DFT results

cesium fluorosulfite [No. 62] by HSE06 → formation energy -1.84 eV per atom
Ag₂HgGeTe₂Se₂ [No. 5] by r2SCAN → formation energy -0.18 eV per atom
TaFeB [P-62m] by r2SCAN → formation energy -0.56 eV per atom
γ′-TiCo₃ by r2SCAN → formation energy -0.16 eV per atom
monoclinic GaAlO₃ [No. 12] by r2SCANh → formation energy -2.73 eV per atom
Hf₇Rh₃ [No. 123] by r2SCAN → formation energy -0.58 eV per atom
ZrNb₅C₅ [No. 12] by r2SCAN → formation energy -0.71 eV per atom
BaAl₂Sb₂O₇ [No. 155] by HSE06 → formation energy -2.41 eV per atom
Hf4C3Sb [P63/mmc] by r2SCAN → formation energy -0.96 eV per atom
SrRh₂Ga₅ [No. 71] by r2SCAN → formation energy -0.60 eV per atom
Ca₃AlGe₃ [No. 44] by r2SCAN → formation energy -0.63 eV per atom
rubidium metaphosphate [No. 14] by r2SCAN → formation energy -2.45 eV per atom; vs experimental value: formation enthalpy = -2.565 eV/atom (298.15 K, National Bureau of Standards evaluation of decomposition pressures)
bazirite (barium zirconium silicate) by r2SCAN → formation energy -3.29 eV per atom
Sc5SbSe5 [Cm] by r2SCAN → formation energy -1.77 eV per atom
ullmannite-type PdSbS [No. 198] by r2SCAN+rVV10 → formation energy -0.46 eV per atom
La2B4O9 [P-1] by r2SCAN+rVV10 → formation energy -3.15 eV per atom